formula, space group, system, expt., functional, remark, bulk modulus B [GPa]
orthorhombic VNbN2, "Fdd2, no. 43", -, -, PET-OMat-S (machine-learned potential), -, 322
rhombohedral SnZn2GeO6, "R3, no. 146", -, -, rigid-ion Morse (force field), -, 210
trigonal Pb2KCsAs2, "P3m1, no. 156", -, -, r²SCAN, -, 23
TiGe2, I4/mmm, on the lattice of MoGe2, -, r²SCAN, -, 155
Ca2SiO4, P21/m, -, Ca2SiO4 (P21/c): bulk modulus 103 GPa (powder), MACE-MPA-0+D3(BJ) (machine-learned potential), -, 77
orthorhombic SnPbS3, "Cmcm, no. 63", -, -, PET-MAD-S 1.6 (machine-learned potential), -, 36
CeRuAsO, P4/nmm, -, -, MACE-MPA-0 (machine-learned potential), -, 132
Pt4Mg3Al, I4/mmm, -, -, PBEsol, -, 152
monoclinic C6N4, "P21/c, no. 14", -, -, HSE06+D3(BJ), -, 8
Ag2CoAl3, P3m1, -, -, EAM (force field), doubtful: it relaxed to a cell whose proportions differ from the given one's by over 8%, 109
tetragonal Al5Cu2Ti, "I4/mmm, no. 139", -, -, HSE06, -, 118
MoAs, P63/mmc, -, -, PBEsol, -, 201
tetragonal NiTa7, "I4/mmm, no. 139", -, -, MACE-MPA-0 (machine-learned potential), -, 208
atokite (SnPd3), -, -, -, BEEF-vdW, -, 133
RuIr3, Pm-3m, on the lattice of FeIr3, "unstrained Ir0.75Ru0.25 (alloy, Fm-3m): bulk modulus 332 GPa (X-ray diffraction in a diamond anvil cell)", PBEsol, -, 492
orthorhombic Au7Pt3, "Amm2, no. 38", -, -, EAM (force field), -, 181
tetragonal Ca4AsSe2Cl, "I4/mmm, no. 139", -, -, HSE06, -, 44
monoclinic Co7K4O16, "P21, no. 4", -, -, PET-OMat-S (machine-learned potential), -, 58
In3As2Sb, P31m, -, -, PET-OMat-S+D3(BJ) (machine-learned potential), -, 50
tetragonal Al2CoIr2FeTi2, "P-4m2, no. 115", -, -, MACE-MPA-0 (machine-learned potential), -, 210
tetragonal Ni8Mo, "I4/mmm, no. 139", -, -, PET-OMat-S (machine-learned potential), -, 210
CrMn2Pt, Fm-3m, -, -, PET-OMat-S (machine-learned potential), -, 144
orthorhombic SnCoCuTe4, "Imma, no. 74", -, -, PBEsol, -, 65
MgCdCu3Sn, P63mc, -, -, r²SCAN, -, 94
tetragonal GaZnMn2, "I4/mmm, no. 139", -, -, PBEsol, -, 136
hexagonal Mg3Pd2Y, "P6/mmm, no. 191", -, -, HSE03, -, 71
orthorhombic GaZn2AgS4, "Ama2, no. 40", -, -, MACE-MPA-0 (machine-learned potential), -, 62
monoclinic Bi3AuO6, "P2/m, no. 10", -, -, PBEsol, -, 90
monoclinic Cu4TlRbCl4I2, "Pm, no. 6", -, -, PET-MAD-S 1.6 (machine-learned potential), -, 18
MgSc2Rh, P4/mmm, on the lattice of MgSc2Co, -, PBEsol, -, 68
orthorhombic AlCr2VB4, "Pmmm, no. 47", -, -, PBEsol, -, 260
HfPtO4, Cmmm, -, -, SevenNet-l3i5 (machine-learned potential), -, 229